Simulation summary

[r2SCAN] Pb₂HgO₂(SO₄) in No. 5: mean atomic volume = 16.8 Å3/atom
[r2SCAN] Y₆C₃S in No. 11: mean atomic volume = 21.2 Å3/atom
[r2SCAN] MnPd₉Bi₂ in No. 123: mean atomic volume = 16.4 Å3/atom
[r2SCAN] YCuAl₂ in No. 63: mean atomic volume = 18.9 Å3/atom
[r2SCAN] dititanium trisulfide in No. 9: mean atomic volume = 17.5 Å3/atom
[r2SCAN] WMoC₂ in No. 44: mean atomic volume = 10.4 Å3/atom
[r2SCAN+U] RbK₂GdCr₂O₈ in No. 5: mean atomic volume = 16.6 Å3/atom
[r2SCAN+rVV10] Ga₂PoSe₄ in No. 87: mean atomic volume = 26.4 Å3/atom
[r2SCAN+U] CaMn₂(P₂O₇)₂ in No. 1: mean atomic volume = 12.7 Å3/atom
[r2SCAN+rVV10] PtPS in Pbcn: mean atomic volume = 18.6 Å3/atom
[r2SCAN] osarsite (OsAsS): mean atomic volume = 16.4 Å3/atom
[r2SCAN] Sc2FeSi2 in P4/mbm: mean atomic volume = 16.4 Å3/atom
[r2SCAN+rVV10] Y₄MgS₂ in No. 63: mean atomic volume = 25.3 Å3/atom
[r2SCAN+rVV10] CaPbMgCl₆ in No. 163: mean atomic volume = 26.7 Å3/atom
[r2SCAN] Cr₄PuSe₈ in No. 166: mean atomic volume = 23.1 Å3/atom
[r2SCAN+U] Rb3Co(NO3)Cl4 in Pnma: mean atomic volume = 24.7 Å3/atom [experiment: volume 24.33 Å³/atom (173 K, diffraction)]
[r2SCAN+U] gaspéite (nickelous carbonate): mean atomic volume = 9.0 Å3/atom [experiment: volume 8.98 Å³/atom (diffraction)]
[r2SCAN+U] MnPtCr2O8 in Cmmm: mean atomic volume = 9.8 Å3/atom
[r2SCAN] CsPm₃F₁₀ in No. 225: mean atomic volume = 15.6 Å3/atom
[r2SCAN+rVV10] PtPBr₂ in No. 8: mean atomic volume = 23.4 Å3/atom
[r2SCAN+rVV10] Cs₂CdHfS₄ in No. 70: mean atomic volume = 33.4 Å3/atom
[r2SCAN+U] MgFeRhO₄ in No. 91: mean atomic volume = 10.7 Å3/atom
[r2SCAN] K4(O2)6Br in Im-3: mean atomic volume = 17.4 Å3/atom
[r2SCAN] BaSrGa₂Si₂ in No. 194: mean atomic volume = 25.3 Å3/atom
[r2SCAN] Sc₃AuO in No. 127: mean atomic volume = 16.5 Å3/atom
[r2SCAN] Hf₃CrPt₁₂ in No. 123: mean atomic volume = 15.8 Å3/atom
[r2SCAN] Ca₃Pd₄Sb₄ in No. 71: mean atomic volume = 22.2 Å3/atom
[r2SCAN] SrCu2OSe in Cmcm: mean atomic volume = 16.0 Å3/atom
[r2SCAN] PdAu₂In₃ in No. 65: mean atomic volume = 20.5 Å3/atom
[r2SCAN] YPtAl₆ in No. 123: mean atomic volume = 18.8 Å3/atom
[r2SCAN+rVV10] Ba₈H₂As₄O in No. 139: mean atomic volume = 30.5 Å3/atom
[r2SCAN+rVV10] Rb2NpPu2Se6 in C2/m: mean atomic volume = 33.9 Å3/atom